Simulation summary

compound & space group & case & experiment & method & remark & result \\
\hline
Cl$_{2}$HNa & Pnnm, orthorhombic & - & - & LDA & - & harmonic mean of the directional hole effective masses 1.398 m0 \\
F$_{7}$K$_{3}$Mg$_{2}$ & I4/mmm, tetragonal & - & - & HSE06 & - & computed E$_{g}$ (direct) 9.250 eV \\
CaHfNaNbO$_{6}$ & F$\bar{4}$3m, cubic & - & - & HSE06@PBE & - & computed E$_{g}$ 4.4 eV \\
Al$_{5}$HfMn$_{2}$ & I4/mmm, tetragonal & - & - & SOGGA11 & - & magnetic moment per atom 0.0 Bohr magnetons per atom \\
CuNi$_{2}$Sn & Pmmn, orthorhombic & - & CuNi2Sn (Fm-3m): volume = 13.05 Å³/atom (diffraction) & mBEEF & - & atomic volume 13 Å^3/atom \\
Al6C3N2 & R-3m & at 12 GPa & Al6C3N2 (R-3m) at ambient pressure: a = 3.248, c = 40.03 Å (diffraction), density = 3.04 g/cm³ & r2SCAN & - & cell parameter a 3.189 angstrom; lattice parameter c 39.43 angstrom; mass per unit volume 3.242 g/cm^3; avg. NN distance r$_{NN}$ 1.866 angstrom; shortest Al–neighbor distance in the first coordination shell 1.791 angstrom; longest Al bond length in the first coordination shell 1.962 angstrom \\
C$_{2}$Pd$_{2}$Pt & C2, monoclinic & - & - & r2SCAN & - & atomic volume 13 Å^3/atom \\
C$_{10}$H$_{6}$B$_{2}$F$_{4}$N$_{4}$ & C2/m, monoclinic & at 2 GPa & - & HSE06+D3(BJ) & without LO-TO splitting & maximum zone-center phonon frequency (no LO-TO splitting) 3507 cm^-1 \\
S$_{3}$Se$_{5}$SnW$_{3}$ & P3m1, trigonal & - & - & GFN1-xTB (tight binding) & doubtful: it relaxed to a cell whose proportions differ from the given one's by over 8% & atomic volume 18 Å^3/atom \\
B2PAs & I-42d & +1.6% uniaxial strain along [001] & - & PBEsol+D3(BJ) & - & computed E$_{g}$ 1.1 eV \\
Pb3CdSnTe5 & R3m & +0.8% biaxial strain in the (0001) plane & - & r2SCAN & - & atomic volume 33 Å^3/atom \\
Ga$_{2}$LaLuNi$_{4}$ & P$\bar{6}$m2, hexagonal & - & - & r2SCAN & - & elastic stiffness constant C$_{33}$ 120.3 GPa; elastic stiffness constant C$_{44}$ 24.18 GPa; isotropic Poisson ratio (VRH) 0.332; polycrystalline longitudinal elastic wave velocity v$_{l}$ 4.148 km/s; polycrystalline transverse sound velocity 2.082 km/s; Debye temperature from elastic constants 271.6 K \\
Fe$_{3}$Hf$_{4}$Rh & P4/mmm, tetragonal & - & - & PBEsol+SOC & - & N(E) within ~0.2 eV of E$_{F}$ 0.583 states/eV per atom; largest atomic spin magnetic moment 0.543 μB; maximum absolute m$_{orb}$ over all atomic sites 0.015 μB \\
AlLuPt$_{2}$ & Fm$\bar{3}$m, cubic & - & - & r2SCAN & - & N(E) within ~0.2 eV of E$_{F}$ 0.402 states/eV per atom; average Fermi velocity 8.632 10⁵ m/s \\
scheelite-type LuO$_{4}$V & I4$_{1}$/a, tetragonal & +2% uniaxial strain along [110] & - & r2SCAN & - & strong-absorption edge at α = 10 × 10⁴ cm⁻¹ 3.401 eV; 589 nm reflectivity 18.44 %; 589 nm refractive index 2.506; extinction coefficient k at 589 nm 0.000; 193 nm refractive index 2.132; extinction coefficient k at 193 nm 1.275 \\
Pb$_{3}$STe$_{3}$Zn & R3m, rhombohedral & on the lattice of Cd3ZnSTe3 & - & r2SCANh & doubtful: a control may not isolate what it is meant to, or may not be quite as described & strong-absorption edge at α = 10 × 10⁴ cm⁻¹ 1.147 eV; 589 nm reflectivity 40.13 %; 589 nm refractive index 4.271; extinction coefficient k at 589 nm 0.869; 193 nm refractive index 1.266; extinction coefficient k at 193 nm 2.224 \\
BIn$_{3}$N$_{2}$P$_{2}$ & P3m1, trigonal & at 6 GPa & - & AM05 & - & computed E$_{g}$ 0.0 eV \\
AlFeSn & I4mm, tetragonal & +1.5% biaxial strain in the (001) plane & - & PBEsol & - & N(E) within ~0.2 eV of E$_{F}$ 0.201 states/eV per atom; average Fermi velocity 5.732 10⁵ m/s; near-E$_{F}$ spin polarization 85.62 %; largest atomic spin magnetic moment 1.189 μB; magnetocrystalline anisotropy energy (positive for an easy axis) 0.032 meV/atom; MAE density (easy axis if positive) 0.330 MJ/m³ \\
BaHgSnSr & F$\bar{4}$3m, cubic & - & - & r2SCAN+rVV10 & doubtful: it includes the strain energy of another functional's geometry & E$_{form}$ -0.8 eV atom⁻¹ \\
BaNbO$_{3}$ & Pm$\bar{3}$m, cubic & at 12 GPa & BaNbO3 (Pm-3m) at ambient pressure: volume = 13.18 Å³/atom (diffraction) & PBEsol & - & atomic volume 13 Å^3/atom \\
Hf5FeAg4 & P4/mmm & - & - & PBEsol & - & N(E) within ~0.2 eV of E$_{F}$ 0.923 states/eV per atom; near-E$_{F}$ spin polarization 6.52 %; largest atomic spin magnetic moment 0.592 μB \\
PdSiTe & Pca21 & - & - & SOGGA & - & E$_{form}$ -0.4 eV atom⁻¹ \\
Sr2PtIn3Ga4 & P-4m2 & - & - & r2SCAN+SOC & - & atomic volume 23 Å^3/atom \\
C$_{6}$H$_{11}$AuCl$_{2}$S$_{3}$ & P2$_{1}$2$_{1}$2$_{1}$, orthorhombic & +2% uniaxial strain along [001], other dimensions held & - & rVV10 & - & computed E$_{g}$ (direct) 3.022 eV \\
Cl$_{5}$Na$_{2}$Tl & I4mm, tetragonal & - & - & r2SCAN & - & average electron effective mass 0.64 m0 \\
BaBi2In2O7 & R32 & - & - & HSE06+BSE & - & binding energy of the lowest zero-momentum exciton 1.070 eV; lowest optically allowed excitonic transition energy 3.281 eV; RI at 589 nm (incl. excitons) 2.096 \\
B2 PdAl & Pm-3m & on the lattice of PdGa & - & PBEsol & - & computed E$_{g}$ 0.0 eV \\
Au2AgSb & P4/mmm & - & - & optB88-vdW & doubtful & N(E) within ~0.2 eV of E$_{F}$ 0.390 states/eV per atom \\
VRhPtPd & P4mm & - & - & LDA & - & N(E) within ~0.4 eV of E$_{F}$ 0.998 states/eV per atom \\
FeGe$_{2}$MnZr & I$\bar{4}$m2, tetragonal & - & - & MVS & - & N(E) within ~0.2 eV of E$_{F}$ 0.442 states/eV per atom; near-E$_{F}$ spin polarization -15.58 %; largest atomic spin magnetic moment 3.142 μB \\
Fe$_{3}$Ni$_{6}$PdRh$_{2}$ & Pmm2, orthorhombic & - & - & MACE-MPA-0 (machine-learned potential) & - & atomic volume 12 Å^3/atom \\
Hg$_{2}$Mn$_{2}$SeTe$_{3}$ & P3m1, trigonal & - & - & MACE-MPA-0 (machine-learned potential) & - & E$_{form}$ -0.2 eV atom⁻¹ \\